LaPdSn [P63/mmc] was studied in DFT (PBEsol), where its DOS within ~0.2 eV of E_F equals 0.618 states/eV per atom, its polycrystalline shear modulus in the Voigt-Reuss-Hill approximation equals 31.19 GPa, its E_VRH equals 82.36 GPa, its Poisson's ratio (Voigt–Reuss–Hill average) equals 0.320, its longitudinal sound speed in the polycrystalline material equals 3.739 km s⁻¹ and its polycrystalline shear wave velocity equals 1.923 km s⁻¹.

CsPbO6I [P312] (under 5 GPa pressure) was studied in DFT (r2SCAN), where its frequency of the lowest Γ-point optical mode (negative values denote imaginary frequencies) equals 75.25 cm⁻¹, its relative permittivity ε_r (electronic contribution, averaged over directions) equals 3.325 and its long-wavelength refractive index n_∞ averaged over polarisation directions equals 1.823.

Within DFT (PBEsol), NaCuC2 [P4/mmm] (remark: without LO-TO splitting) is found to have a maximum zone-center phonon frequency (no LO-TO splitting) of 1968 cm⁻¹.

Ta4Pd5Pt [Cmmm] was studied in DFT (PBEsol), where its heat of formation equals -0.42 eV/atom.

Sr2YLaIr [P4/mmm] was studied in HISS (remark: without LO-TO splitting), where its maximum zone-center phonon frequency (no LO-TO splitting) equals 157 cm⁻¹.

Within optB88-vdW, CuInGe [F-43m] (in the unit cell of LiInGe) is found to have a DOS within ~0.2 eV of E_F of 0.325 states/eV per atom and a mean magnitude of the group velocity on the Fermi surface of 8.325 10⁵ m/s.

Within SevenNet-0 (machine-learned potential), Lu2TaBiO8 [C2] (remark: without LO-TO splitting) is found to have a maximum zone-center phonon frequency (no LO-TO splitting) of 748 cm⁻¹.

Within vdW-DF3-opt1, ordered In0.6Al0.4As [R3m] (+4.5% uniaxial deformation along [0001]) is found to have an average volume per atom of 26.9 Å^3/atom.

Ca2SnO4 [Pbam] was studied in DFT (PBEsol), where its ε(0) equals 12.6.

Ta3NbRh4In2 [Amm2] (-0.8% biaxial strain in the (010) plane) was studied in PET-OMAD-S (machine-learned potential), where its frequency of the lowest Γ-point optical mode (negative values denote imaginary frequencies) equals 90.23 cm⁻¹.

ordered AlAs0.4Sb0.6 [R-3m] (-3% (11-20) biaxial strain, out-of-plane dimension fixed) was studied in DFT (r2SCAN), where its frequency of the lowest Γ-point optical mode (negative values denote imaginary frequencies) equals 53.29 cm⁻¹.

ordered In0.5Al0.5Pb [P4/mmm] was studied in SCAN, where its DOS within ~0.2 eV of E_F equals 0.413 states/eV per atom and its mean magnitude of the group velocity on the Fermi surface equals 10.47 10⁵ m/s.

α-quartz GeO2 [P3121] (-1.5% biaxial strain in the (0001) plane) was studied in PET-OMAD-S (machine-learned potential) (remark: without LO-TO splitting), where its maximum zone-center phonon frequency (no LO-TO splitting) equals 895 cm⁻¹. Experimentally, unstrained GeO2 (P3121) has a highest zone-centre phonon of 960 cm⁻¹ (Raman).

NiMoO3 [R-3] (under biaxial strain of -2% in the (0001) plane) was studied in PET-OMat-S (machine-learned potential) (remark: doubtful: it relaxed to a cell whose proportions differ from the given one's by over 8%), where its elastic strain energy equals 6.747 meV per atom and its mean in-plane stress (negative in compression) equals -4.777 GPa.

NiB [Cmcm] was studied in DFT (LDA), where its DOS within ~0.2 eV of E_F equals 0.276 states/eV per atom and its mean magnitude of the group velocity on the Fermi surface equals 4.575 10⁵ m/s.

Within hybrid DFT (HSE06), TiW4 [R-3m] (remark: without LO-TO splitting) is found to have a maximum zone-center phonon frequency (no LO-TO splitting) of 296 cm⁻¹.

AgAlSe2O8 [C2/m] was studied in HSE06+BSE, where its exciton binding energy (lowest direct state) equals 1.015 eV and its BSE refractive index at 589 nm equals 1.834.

Within PBEsol+D3, KNa2Au3As2 [R-3m] is found to have an average volume per atom of 22.9 Å^3/atom.

CsLiSe [P4/nmm] was studied in PET-OMat-S (machine-learned potential), where its polycrystalline shear modulus in the Voigt-Reuss-Hill approximation equals 10.92 GPa, its E_VRH equals 26.92 GPa, its C11 equals 34.96 GPa, its C12 equals 11.28 GPa, its C13 equals 11.01 GPa and its C33 equals 19.88 GPa.

Within vdW-DF-cx, Cd2Zn5O7 [R3m] is found to have a calculated E_g of 0.00 eV.

ScAlWO6 [P-31c] was studied in DFT (LDA) (remark: doubtful: it includes the strain energy of another functional's geometry), where its heat of formation equals -3.21 eV/atom.

Within hybrid DFT (HSE06), BaPtTe [P63/mmc] (remark: doubtful: it includes the strain energy of another functional's geometry) is found to have a heat of formation of -1.36 eV/atom.

Within hybrid DFT (HSE06), GeS2 [Fdd2] is found to have a calculated E_g of 3.65 eV. Measurements on GeS2 (amorphous) find an optical gap of 3.07 eV.

ordered BeZn1.5Cd0.5SeTe2 [C2] (+1% uniaxial deformation along [100]) was studied in DFT (r2SCAN), where its elastic strain energy equals 0.411 meV per atom and its uniaxial tensile stress (negative in compression) equals 0.520 GPa.

Within r²SCAN+D3(BJ)-ATM, ordered Ti2BiSb2.5As0.5 [Amm2] (under biaxial strain of -1.2% in the (010) plane) is found to have a DOS within ~0.4 eV of E_F of 0.373 states/eV per atom, an elastic strain energy of 3.828 meV per atom and a mean in-plane stress (negative in compression) of -2.436 GPa.

LiCuHfBr6 [R3] ([1-100]–[0001] shear strain: +1.5%) was studied in HSE06+D3(BJ) (remark: without LO-TO splitting), where its maximum zone-center phonon frequency (no LO-TO splitting) equals 264 cm⁻¹.

Within DFT (PBEsol), V5Pt [Cmmm] (remark: without LO-TO splitting) is found to have a maximum zone-center phonon frequency (no LO-TO splitting) of 296 cm⁻¹.

kotulskite (PdTe) [P63/mmc] was studied in CHGNet 0.3.0 (machine-learned potential), where its frequency of the lowest Γ-point optical mode (negative values denote imaginary frequencies) equals -56.55 cm⁻¹.

ZrNbGe2Sb2 [P4mm] (under biaxial strain of -3% in the (001) plane) was studied in DFT (LDA), where its DOS within ~0.2 eV of E_F equals 0.248 states/eV per atom, its elastic strain energy equals 29.21 meV per atom and its mean in-plane stress (negative in compression) equals -8.202 GPa.

Within PET-OMAD-S (machine-learned potential), TaV3CN [Imm2] is found to have a frequency of the lowest Γ-point optical mode (negative values denote imaginary frequencies) of 121.4 cm⁻¹.

Within DFT (LDA), Ru2RhNi [P2/m] is found to have an average volume per atom of 12.6 Å^3/atom.

Within DFT (r2SCAN), Y2ZnGeN4 [I-4] is found to have a heat of formation of -0.91 eV/atom.